First-principles data

LDA predicts that the (10-10) NiAs-type CuSn surface (d_slab = 10.6 Å) has an average nearest-neighbor distance ⟨d_NN⟩ of 2.534 Å, a vertical distance between the film's topmost and bottommost nuclei of 8.997 Å and a smallest interatomic separation of 2.460 Å. r²SCAN+rVV10 predicts that the (110) surface of tin disulfide (SnS2) in I-42d, #122 (d_slab = 8.7 Å) has a theoretical band gap of 1.88 eV. In experiments on bulk SnS2 (CdI2 type, berndtite, P-3m1), the band gap is 2.2 eV. PBE+D3(BJ) predicts that HfS2Se2Zr in Cm, #8 has a volume of 23.0 A^3/atom. GGA-PBE gives Cu2LiRbTe2 in P-3m1, #164 a lattice parameter a of 4.441 Å and a lattice constant c of 8.767 Å. MS2 gives FeMnRh2 in Fm-3m, #225 a net spin moment of 2.23 μB per atom. GGA-PBEsol gives a neutral nitrogen monovacancy (v_N) in C3NV4 in Pm-3m, #221 (32-atom supercell, elemental reference states) a formation enthalpy of 1.44 eV. r²SCAN gives the (10-10) ordered Mg0.5Zn0.5O surface in R-3m, #166 (d_slab = 3.5 Å) an EA of 3.68 eV. r²SCAN gives cadmium tin arsenide (CdSnAs2) in R-3m, #166 a volume of 22.8 A^3/atom. HSE06@PBE predicts that a neutral sulfur monovacancy (VS) (next to 4 Bi and 2 Sb) in a sheet of Bi3S3SbTe3 (20-site supercell) (remark: doubtful) has a VBM depth below vacuum of 5.14 eV. r²SCAN predicts that Ge2HfSi2Ti in F222, #22 has a lattice parameter a of 5.015 Å, a cell length b of 8.590 Å and a lattice constant c of 8.850 Å. GGA-PBEsol predicts that a (10-10) thin film of TaW2 (≈8-Å-thick layer, film plane {211} in the underlying cubic frame, outermost W exchanged for Mo) has a vacuum work function of 4.11 eV. LDA gives altaite (lead telluride) a volume of 32.2 A^3/atom. As measured, PbTe (Fm-3m) has a volume of 33.73 Å³/atom (diffraction).